{"formula": "monoclinic SnSSe", "sg": "Pm", "case": "2D form, 2 layers", "xc": "HSE06@PBE", "calculated smallest direct gap [eV]": 1.567}
{"formula": "SnZnSe2", "sg": "R3m", "xc": "HSE06@PBE", "calculated smallest direct gap [eV]": 0.753}
{"formula": "(100) tetragonal Cd5Se2Te3 surface", "sg": "I-4m2", "case": "4.5 Å film", "xc": "PBEsol+D3", "calculated smallest direct gap [eV]": 2.002}
{"formula": "4H-stannic selenide", "sg": "P6_3mc", "case": "2D form, 1 layer", "xc": "HSE06", "calculated smallest direct gap [eV]": 1.795, "lab value": "SnSe2 (phase not stated): smallest direct gap 1.97 eV (single crystal, 77 K, allowed direct transitions, n-type, optical absorption)"}
{"formula": "(100) orthorhombic CdZn2S2Se surface", "sg": "Imm2", "case": "8.0 Å film", "xc": "HSE06@PBE", "calculated smallest direct gap [eV]": 2.799}
{"formula": "(001) monoclinic NaBiO2 surface", "sg": "P2_1/m", "case": "19.4 Å film", "xc": "HSEsol", "remark": "doubtful: the cells may differ in a second way, such as a distortion that only some of them made, so their differences needn't come from the stated change", "calculated smallest direct gap [eV]": 2.911}
{"formula": "ilmenite-type MgSnO3", "sg": "R-3", "case": "(0001) surface, 18.8 Å film", "xc": "HSE06@PBE", "calculated smallest direct gap [eV]": 4.605}
{"formula": "monoclinic Bi4S3Te3", "sg": "C2/m", "case": "2D form, 2 layers", "xc": "HSE06", "calculated smallest direct gap [eV]": 0.507, "lab value": "bulk Bi2Te1.5S1.5 (alloy, R-3m): band gap 0.2 eV (ARPES at 10-80 K)"}